{"compound": "silicon", "space_group": "#63", "method": "HSE", "density of electronic states g(E) within roughly 0.2 eV on either side of the Fermi level [states/eV per atom]": 0.329, "average electron speed at the Fermi level [10⁵ m/s]": 16.73}
{"compound": "BaCdAl2Si", "space_group": "#44", "method": "SCAN+rVV10", "density of electronic states g(E) within roughly 0.2 eV on either side of the Fermi level [states/eV per atom]": 0.231}
{"compound": "CrRh4", "space_group": "#87", "method": "AM05+SOC", "density of electronic states g(E) within roughly 0.2 eV on either side of the Fermi level [states/eV per atom]": 1.130, "largest single-site spin moment (m_max) [μ_B]": 1.916, "maximum absolute site-resolved orbital moment m_orb [μ_B]": 0.017}
{"compound": "HfTaGe", "space_group": "Fmmm", "method": "mBEEF", "density of electronic states g(E) within roughly 0.2 eV on either side of the Fermi level [states/eV per atom]": 0.509}
{"compound": "TaMo5", "space_group": "#10", "system": "+1% uniaxial strain parallel to [100]", "method": "HSE", "density of electronic states g(E) within roughly 0.2 eV on either side of the Fermi level [states/eV per atom]": 0.395, "E_strained − E_unstrained [meV/atom]": 1.380, "axial stress under uniaxial loading (tensile positive) [GPa]": 3.127}
{"compound": "Y2ZnGa3Al4", "space_group": "P-4m2", "method": "HISS", "density of electronic states g(E) within roughly 0.2 eV on either side of the Fermi level [states/eV per atom]": 0.343}
{"compound": "Cu7Al", "space_group": "#225", "system": "lattice fixed to that of Rh7Al", "method": "r²SCAN", "density of electronic states g(E) within roughly 0.2 eV on either side of the Fermi level [states/eV per atom]": 0.263}
{"compound": "BaLaCa2Pt", "space_group": "P4/mmm", "method": "HSE", "density of electronic states g(E) within roughly 0.2 eV on either side of the Fermi level [states/eV per atom]": 0.554}
{"compound": "Ta2W2Cu", "space_group": "#139", "method": "HSE", "density of electronic states g(E) within roughly 0.2 eV on either side of the Fermi level [states/eV per atom]": 0.486}
{"compound": "Ti2AlSb3", "space_group": "P-4m2", "method": "r²SCAN", "density of electronic states g(E) within roughly 0.2 eV on either side of the Fermi level [states/eV per atom]": 0.451, "Drude plasma energy ħω_p averaged over directions [eV]": 3.436, "ωp (basal plane) [eV]": 4.056, "unscreened plasma frequency along c [eV]": 1.589, "direction-averaged ρλ [10⁻¹⁶ Ω m²]": 20.61, "(ρλ)_ab [10⁻¹⁶ Ω m²]": 14.86}
{"compound": "V2CSb", "space_group": "P63/mmc", "method": "LAK", "density of electronic states g(E) within roughly 0.2 eV on either side of the Fermi level [states/eV per atom]": 0.898}
{"compound": "TiNi2B2", "space_group": "#139", "method": "rMS-RPBEl", "density of electronic states g(E) within roughly 0.2 eV on either side of the Fermi level [states/eV per atom]": 0.551}
{"compound": "HfWCS", "space_group": "P-6m2", "method": "HSE", "density of electronic states g(E) within roughly 0.2 eV on either side of the Fermi level [states/eV per atom]": 0.359}
{"compound": "Ti3NbMoSi3", "space_group": "#99", "system": "lattice fixed to that of Ti3NbMoAl3", "method": "rMS-RPBEl", "density of electronic states g(E) within roughly 0.2 eV on either side of the Fermi level [states/eV per atom]": 0.455, "spin polarization around the Fermi energy [%]": -0.22, "largest single-site spin moment (m_max) [μ_B]": 0.640}
{"compound": "Al5Si", "space_group": "#65", "method": "r²SCAN", "density of electronic states g(E) within roughly 0.2 eV on either side of the Fermi level [states/eV per atom]": 0.365}
{"compound": "Y2Rh4AlGa3", "space_group": "Amm2", "method": "vdW-DF3-opt2", "density of electronic states g(E) within roughly 0.2 eV on either side of the Fermi level [states/eV per atom]": 0.498}
{"compound": "BaMnGe", "space_group": "#129", "system": "-3% equibiaxial strain in (100)", "method": "GGA-PBEsol", "density of electronic states g(E) within roughly 0.2 eV on either side of the Fermi level [states/eV per atom]": 0.897, "spin polarization around the Fermi energy [%]": -37.85, "largest single-site spin moment (m_max) [μ_B]": 2.327, "E_strained − E_unstrained [meV/atom]": 8.649, "average in-plane normal stress (+ tensile, − compressive) [GPa]": -1.662, "measured": "unstrained BaMnGe (P4/nmm): ordered moment 3.7 μB (powder, for Mn, neutron diffraction)"}
{"compound": "CoPt7", "space_group": "#225", "method": "DFT-LDA", "remark": "doubtful", "density of electronic states g(E) within roughly 0.2 eV on either side of the Fermi level [states/eV per atom]": 1.458, "spin polarization around the Fermi energy [%]": -31.71}
{"compound": "LuAgO", "space_group": "#129", "method": "GGA-PBEsol", "density of electronic states g(E) within roughly 0.2 eV on either side of the Fermi level [states/eV per atom]": 0.178}
{"compound": "Ta3Si4", "space_group": "#139", "method": "HISS+SOC", "density of electronic states g(E) within roughly 0.2 eV on either side of the Fermi level [states/eV per atom]": 0.299}
{"compound": "WNb3C3", "space_group": "#160", "method": "HSE", "density of electronic states g(E) within roughly 0.2 eV on either side of the Fermi level [states/eV per atom]": 0.295}
{"compound": "BaAg2Zn", "space_group": "#166", "method": "GGA-PBEsol", "density of electronic states g(E) within roughly 0.2 eV on either side of the Fermi level [states/eV per atom]": 0.513, "average electron speed at the Fermi level [10⁵ m/s]": 6.003, "G_VRH [GPa]": 18.72, "Young's modulus E in the Hill approximation [GPa]": 49.24, "elastic constant C11 [GPa]": 89.10, "elastic constant C12 [GPa]": 39.98}
{"compound": "Zr3NiO", "space_group": "Cmcm", "system": "+1.5% biaxial strain in the (010) plane", "method": "r²SCAN", "density of electronic states g(E) within roughly 0.2 eV on either side of the Fermi level [states/eV per atom]": 0.660, "E_strained − E_unstrained [meV/atom]": 6.551, "average in-plane normal stress (+ tensile, − compressive) [GPa]": 4.239}
{"compound": "CoCuAl", "space_group": "#107", "method": "HISS", "density of electronic states g(E) within roughly 0.2 eV on either side of the Fermi level [states/eV per atom]": 0.256, "average electron speed at the Fermi level [10⁵ m/s]": 8.156}